DFT results

RbKMnF4 (space group I4mm) | SevenNet-0+D3(BJ) (machine-learned potential) (remark: without LO-TO splitting) | highest zone-center phonon 385 cm⁻¹
SbGaAs2 (space group R3m) | SevenNet-0+D3(BJ) (machine-learned potential) (remark: without LO-TO splitting) | highest zone-center phonon 240 cm⁻¹
Sc5InN6 (space group P2/m, monoclinic) | DFT (PBE) (remark: without LO-TO splitting) | highest zone-center phonon 623 cm⁻¹
rock-salt yttrium arsenide, at 3 GPa | DFT (r2SCAN) (remark: without LO-TO splitting) | highest zone-center phonon 190 cm⁻¹
zirconium silicon sulfide (ZrSiS) (space group P4/nmm, tetragonal), +1.6% biaxial strain in the (110) plane | RPBE (remark: without LO-TO splitting) | highest zone-center phonon 366 cm⁻¹; vs experiment: unstrained ZrSiS (tetragonal PbFCl-type, P4/nmm): highest zone-centre phonon 347 cm⁻¹ (single crystal, 300 K, Raman spectroscopy)
anatase hafnia | DFT (PBEsol) (remark: without LO-TO splitting) | highest zone-center phonon 659 cm⁻¹; vs experiment: HfO2 (P21/c): highest zone-centre phonon 773 cm⁻¹ (Raman scattering)
aluminum arsenide (AlAs), -3% biaxial strain in the (001) plane | DFT (PBE) (remark: without LO-TO splitting) | highest zone-center phonon 362 cm⁻¹; vs experiment: unstrained AlAs (zinc blende, F-43m): highest zone-centre phonon 363 cm⁻¹ (Raman)
BaSrO2 (space group R-3m), +0.75% shear strain between [0001] and [11-20] | rigid-ion Morse (force field) (remark: without LO-TO splitting) | highest zone-center phonon 437 cm⁻¹
PdAu2Sn (space group F-43m, cubic) | MACE-MPA-0 (machine-learned potential) (remark: without LO-TO splitting) | highest zone-center phonon 116 cm⁻¹
magnesium antimonide (Mg3Sb2) (space group P-3m1, trigonal), -0.8% uniaxial strain along [0001] | DFT (PBEsol) (remark: without LO-TO splitting) | highest zone-center phonon 247 cm⁻¹
Cd3SSeTe (space group P3m1, trigonal) | MACE-MPA-0 (machine-learned potential) (remark: without LO-TO splitting) | highest zone-center phonon 243 cm⁻¹
MgCdZn2O4 (space group Amm2, orthorhombic), -0.8% uniaxial strain along [010] | DFT (PBEsol) (remark: without LO-TO splitting) | highest zone-center phonon 574 cm⁻¹
ScCuTe2 (space group P3m1, trigonal), +2% uniaxial strain along [11-20], other dimensions held | PET-OMat-S+D3(BJ) (machine-learned potential) (remark: without LO-TO splitting) | highest zone-center phonon 228 cm⁻¹
CeNi4Cd (space group F-43m, cubic) | DFT (PBE) (remark: without LO-TO splitting) | highest zone-center phonon 283 cm⁻¹
Ga2S3 (space group Imm2), at 4 GPa | DFT (LDA) (remark: without LO-TO splitting) | highest zone-center phonon 411 cm⁻¹; vs experiment: Ga2S3 (Cc) at ambient pressure: highest zone-centre phonon 407 cm⁻¹ (powder, Raman scattering)
TaNb2N3 (space group R32) | DFT (PBE) (remark: without LO-TO splitting) | highest zone-center phonon 561 cm⁻¹
CaCdI4 (space group C2/m, monoclinic) | PBEsol+D3 (remark: without LO-TO splitting) | highest zone-center phonon 220 cm⁻¹
Ga2PAs (space group P3m1, trigonal) | GFN1-xTB (tight binding) (remark: without LO-TO splitting) | highest zone-center phonon 301 cm⁻¹
silica (SiO2) (space group P6322, hexagonal), at 2 GPa | non-SCC DFTB (tight binding) (remark: without LO-TO splitting) | highest zone-center phonon 1262 cm⁻¹; vs experiment: SiO2 (P42/mnm) at ambient pressure: highest zone-centre phonon 966.2 cm⁻¹ (Raman)
rock-salt strontium selenide | PET-OMat-S (machine-learned potential) (remark: without LO-TO splitting) | highest zone-center phonon 126 cm⁻¹; vs experiment: zone-centre TO phonon 141 cm⁻¹
SiGe (space group P21/m, monoclinic), +2.4% biaxial strain in the (001) plane | Tersoff (force field) (remark: without LO-TO splitting) | highest zone-center phonon 497 cm⁻¹; vs experiment: Si0.5Ge0.5 (diamond-type random alloy, Fd-3m): highest zone-centre phonon 490 cm⁻¹ (film, 300 K, Raman scattering)
YSc2Al2N5 (space group Imm2, orthorhombic) | DFT (LDA) (remark: without LO-TO splitting) | highest zone-center phonon 739 cm⁻¹
RhCu (space group Pm-3m) | PET-OMat-S (machine-learned potential) (remark: without LO-TO splitting) | highest zone-center phonon 232 cm⁻¹
boron nitride (BN) (space group Fmm2, orthorhombic), -3% uniaxial strain along [010], other dimensions held | DFT (LDA) (remark: without LO-TO splitting) | highest zone-center phonon 1380 cm⁻¹; vs experiment: unstrained BN (hexagonal, AA' stacking, P63/mmc): highest zone-centre phonon 1366 cm⁻¹ (Raman spectroscopy)